DFT results

| crystal | space group | experiment | theory | V/N [Å³ per atom] |
|---|---|---|---|---|
| RbPbF$_3$ | Pnma | - | r²SCAN | 19 |
| Cs2AgIrF6 | Fm-3m | - | r²SCAN | 18 |
| MgCuAs | Pnma | MgCuAs (P4/nmm): volume 16.31 Å³/atom (diffraction) | HSE | 16 |
| Y$_2$Fe$_3$Ir | R$\bar{3}$m | - | r²SCAN | 17 |